Calculated properties

Compound & Symmetry & System & Theory & V/N [Å³ per atom] & observed \\
\hline
orthorhombic HfZr3O8 & Pmm2 & under biaxial strain of +0.5% in the (010) plane & DFT (PBE) & 11.6 & - \\
orthorhombic MgFeF4 & Cmmm & - & PET-OMat-S (machine-learned potential) & 12.1 & - \\
monoclinic HfTi3O8 & C2/m & under biaxial strain of +1.5% in the (100) plane & GFN1-xTB (tight binding) & 9.8 & - \\
orthorhombic PbSrZr2O6 & Amm2 & - & DFT (r2SCAN) & 14.5 & - \\
Al2InGaO6 & R3 & at 6 GPa & PBE+D3(BJ) & 9.8 & - \\
hexagonal In4SeS3 & P-6m2 & - & r2SCAN+D3(BJ) & 27.2 & - \\
orthorhombic Pb2ZrHfO6 & Pmm2 & - & DFT (PBE) & 14.8 & - \\
tetragonal CdCu3S4 & P4mm & - & rev-vdW-DF2 & 19.1 & - \\
SiGe & R-3m & +0.5% biaxial strain in the (0001) plane & Tersoff (force field) & 21.4 & - \\
AlGaN2 & Pmma & - & DFT (LDA) & 14.7 & - \\
ZnTiPt2 & Fm-3m & - & DFT (PBEsol) & 14.7 & - \\
trigonal CuIr3Ni2 & P3m1 & - & DFT (r2SCAN) & 12.9 & - \\
monoclinic BiSb3Te6 & Cm & under biaxial strain of +1% in the (100) plane & PBE+D3(BJ) & 31.6 & - \\
monoclinic Ni3Te2 & P2_1/m & under biaxial strain of +0.5% in the (001) plane & DFT (PBEsol) & 16.7 & unstrained Ni3Te2 (P21/m): volume = 17.41 Å³/atom (diffraction) \\
Hf2Au & I4/mmm & - & DFT (PBE) & 20.5 & volume = 20.19 Å³/atom (diffraction) \\
alpha-AlPO4 & - & - & SevenNet-l3i5 (machine-learned potential) & 13.8 & volume = 12.86 Å³/atom (diffraction) \\